First-principles data

[MS2] Au6InSn [Fm-3m]: density of states within about 0.2 eV of the Fermi level = 0.308 states/eV per atom
[DSH] Be1 Mg2 Te5 Zn2 [No. 160], +2.4% strain along [1-100], no Poisson relaxation: calculated band gap = 3.02 eV
[DFT (r2SCAN)] Co1 Ir1 Mg1 Zr1 [No. 216], +3% (110) biaxial strain: volume = 16.0 Å³ per atom
[DFT-PBEsol] As1 B2 In5 Sb6 [No. 160]: calculated band gap = 0.00 eV
[r²SCANh] Al2SSe2 [C2/m]: calculated smallest direct gap = 3.028 eV
[DFT (LDA)] Al1 As1 In2 P2 [No. 119], under 3 GPa pressure: volume = 22.9 Å³ per atom
[hybrid DFT (HSE06)] I2 Na6 O1 S1 [No. 225]: lattice constant a = 9.948 Å, density = 2.967 g/cm³, mean distance to the nearest neighbour = 2.581 Å
[DFT-PBEsol] Ca1 O4 Sr3 [No. 221], under uniaxial strain of -0.5% in the [001] direction: calculated band gap = 3.14 eV
[SOGGA] I1 Tl1 [No. 225]: calculated band gap = 1.68 eV [lab value: I1 Tl1 (Cmcm): band gap = 2.8 eV]
[DFT (LDA)] C1 Ge6 Sn1 [No. 156], +2.25% strain along [0001], no Poisson relaxation: density of states within about 0.2 eV of the Fermi level = 0.253 states/eV per atom, energy relative to the unstrained cell = 5.715 meV/atom, uniaxial stress, positive in tension = 3.746 GPa
[DFT (LDA)] Sc2 Te3 [No. 15]: volume = 27.6 Å³ per atom [lab value: Sc2 Te3 (Fddd): volume = 29.41 Å³/atom (298 K, diffraction)]
[DFT (LDA)] Rb4 S1 Se1 [No. 123]: mean electron effective mass = 0.31 electron masses